wurtzite cadmium monosulfide, -2% strain applied along the [11-20] axis by PBEsol (remark: without LO-TO splitting) -> highest Γ-point phonon frequency 298 cm-1; vs observed: CdS (F-43m): highest zone-centre phonon 246 cm⁻¹ (film, 4.1 nm, 100 K, in situ resonant Raman)
Co3Ni4Ag in P2/m by EAM (force field) (remark: without LO-TO splitting) -> highest Γ-point phonon frequency 297 cm-1
ordered CuIn₀.₅Ga₀.₅O₂ in No. 164 by SevenNet-l3i5 (machine-learned potential) (remark: without LO-TO splitting) -> highest Γ-point phonon frequency 692 cm-1
zinc blende gallium monoarsenide in No. 216, biaxial ε_∥ = -3%, (001) plane by GFN1-xTB (tight binding) (remark: without LO-TO splitting) -> highest Γ-point phonon frequency 226 cm-1; vs observed: unstrained GaAs (F-43m): highest zone-centre phonon 269.1 cm⁻¹ (polycrystal, 295 K, micro-Raman)
ZrSn₃S₈ in No. 166, biaxial ε_∥ = -0.75%, (0001) plane by r2SCAN (remark: without LO-TO splitting) -> highest Γ-point phonon frequency 334 cm-1
SnGeO4 in Cmmm, +2% biaxial strain in the (001) plane, other dimensions held by rigid-ion Morse (force field) (remark: without LO-TO splitting) -> highest Γ-point phonon frequency 860 cm-1
GaBP₂ in No. 156, biaxial ε_∥ = -0.8%, (0001) plane by PBE+D3(BJ) (remark: without LO-TO splitting) -> highest Γ-point phonon frequency 715 cm-1
Ag₅PS₄Cl₂ in No. 38 by PBE (remark: without LO-TO splitting) -> highest Γ-point phonon frequency 484 cm-1
ZrMoS₄ in No. 187, biaxial ε_∥ = -2.4%, (0001) plane by LDA (remark: without LO-TO splitting) -> highest Γ-point phonon frequency 447 cm-1
Mg4As2Te in P-6m2 by PBEsol (remark: without LO-TO splitting) -> highest Γ-point phonon frequency 416 cm-1
tetragonal barium metatitanate in No. 99, +1% strain applied along the [001] axis by PBE (remark: without LO-TO splitting) -> highest Γ-point phonon frequency 571 cm-1; vs observed: unstrained BaTiO3 (tetragonal perovskite, P4mm): highest zone-centre phonon 520 cm⁻¹ (powder, 300 K, Raman spectroscopy)
FeIrPdNi in No. 47 by MACE-MPA-0 (machine-learned potential) (remark: without LO-TO splitting) -> highest Γ-point phonon frequency 217 cm-1